DFT results

| formula | symmetry | system | functional | remark | volume [A^3/atom] | observed |
|---|---|---|---|---|---|---|
| MgGeP2 | I-42d | - | PBE | - | 22.8 | - |
| Nb6InPt | P-4m2 | 2 + 2 superlattice | SevenNet-l3i5 (machine-learned potential) | - | 18.2 | - |
| CuAgIn₂S₄ | P-4m2 | 2:2 superlattice | PBEsol | - | 22.2 | - |
| BeBr₂ | Ibam | - | LDA | - | 24.4 | volume 26.77 Å³/atom (diffraction) |
| AgCuPdSn | Pmn21 | - | PBEsol | - | 15.9 | - |
| ordered Sn₀.₂₅Ge₀.₂₅Si₀.₅O₂ | Pm | 2:2 superlattice | MACE-MPA-0+D3(BJ) (machine-learned potential) | - | 9.4 | - |
| PdNiSiGe | Pm | 1:1 superlattice | LDA | - | 13.7 | - |
| InAl3As2P2 | Amm2 | 1 + 1 superlattice | CHGNet 0.3.0 (machine-learned potential) | - | 23.3 | - |
| ordered In₀.₅Ga₀.₅Sb₀.₂₅As₀.₇₅ | R3m | - | PBE | - | 28.3 | - |
| ordered AlP₀.₅As₀.₂₅Sb₀.₂₅ | I-4 | - | PET-OMat-S (machine-learned potential) | - | 23.6 | - |
| VNbN₂ | P-6m2 | - | PET-OMat-S (machine-learned potential) | - | 9.9 | - |
| ordered Cd₀.₂₅Mg₀.₂₅Zn₀.₅Se | P3m1 | - | revPBE | - | 27.3 | - |
| InBr | Cmcm | - | r2SCAN | - | 32.5 | volume 32.67 Å³/atom (diffraction) |
| ordered Cd₀.₇₅Zn₀.₂₅S₀.₅Te₀.₂₅Se₀.₂₅ | Pm | 1:1 superlattice | PBE | - | 27.8 | - |
| Ni2SnBi | P-6m2 | 3 + 3 superlattice | optB88-vdW | - | 18.7 | - |
| B2 CsBr | - | - | r2SCAN+SOC | - | 40.4 | - |
| Nb₂CN | R-3m | - | r2SCAN | - | 11.0 | - |
| ordered Cd₀.₅Zn₀.₅S₀.₅Se₀.₅ | P3m1 | - | PBEsol | - | 23.6 | - |
| PdBrCl | P2/c | 2:2 superlattice | LDA | - | 22.6 | - |
| Cu₄O₂SeS | P2₁ | 2:2 superlattice | MACE-MPA-0 (machine-learned potential) | doubtful | 14.6 | - |
| ordered Hg₀.₅Zn₀.₅Se₀.₅Te₀.₂₅S₀.₂₅ | P3m1 | 1:1 superlattice | PET-OMat-S+D3(BJ) (machine-learned potential) | - | 26.3 | - |
| tetragonal WSi2 | I4/mmm | - | SevenNet-0 (machine-learned potential) | - | 13.7 | volume 13.48 Å³/atom (diffraction) |
| TaC | P-62m | - | LAK | - | 12.4 | TaC (Fm-3m): volume 11.04 Å³/atom (diffraction) |
| AlGaPAs | P-4m2 | 4 + 4 superlattice | LDA | - | 21.2 | - |